Simulation summary

IrSn2 [Fm-3m] / r2SCAN meta-GGA / volume: 21.4 Å³ per atom [lab value: volume = 21.22 Å³/atom (diffraction)]
Sn2SeTe [R-3m] / DFT (PBEsol) / volume: 28.4 Å³ per atom
In4Al2P3As3 [P3m1] / DFT (PBE) / volume: 25.9 Å³ per atom
Cs2SnGeI6 [P4/mmm] / PET-MAD-S 1.6 (machine-learned potential) / shear modulus (Hill average): 9.39 GPa / Young's modulus (Hill average): 23.75 GPa / elastic constant C11: 38.08 GPa / elastic constant C12: 5.75 GPa / elastic constant C13: 6.17 GPa / elastic constant C33: 38.54 GPa
anti-Ruddlesden–Popper Ca4As2O [I4/mmm] / DFT (PBEsol) / volume: 22.2 Å³ per atom
spinel MgGa2O4 [Fd-3m] / r²SCAN+D4 / calculated band gap: 3.73 eV
NiSnTa2O8 [C2/m] / PET-OMat-S (machine-learned potential) / bulk modulus: 73 GPa
CdTiO3 (cadmium titanate) [R3c] / SevenNet-l3i5 (machine-learned potential) / energy of formation: -2.23 eV per atom [lab value: CdTiO3 (R-3): formation enthalpy = -1231 kJ/mol (298 K, Barin's thermochemical tables)]
Rb2PbSnF6 [P4/mmm], on the lattice of Cs2PbSnF6 / r2SCAN meta-GGA / mean distance to the nearest neighbour: 2.564 Å / mean distance from the Rb site to its 12 nearest neighbours: 3.383 Å
TmNi4Ge12 [Im-3] / DFT (PBE) / lattice constant a: 8.381 Å
HfWS8 [P422] / MACE-MPA-0 (machine-learned potential) (remark: without LO-TO splitting) / top optical phonon: 300 cm⁻¹
Ga3AlN3P [P3m1], +1.5% biaxial strain in the (0001) plane, other dimensions held / r²SCAN+D3(BJ) / density of states within about 0.2 eV of the Fermi level: 0.055 states/eV per atom
PbSi2Ge3 [C2221] / MACE-MPA-0 (machine-learned potential) / volume: 24.6 Å³ per atom
TaNb3S8 [P-6m2] / optB88-vdW / volume: 20.0 Å³ per atom
Sb2SeTe2, sheet, -0.5% biaxial strain in its plane / HSE06@PBE / calculated smallest direct gap: 1.272 eV
PdAg3 [I4/mmm] / PET-OMat-S (machine-learned potential) / lowest optical phonon at the zone centre (negative if imaginary): 113.8 cm⁻¹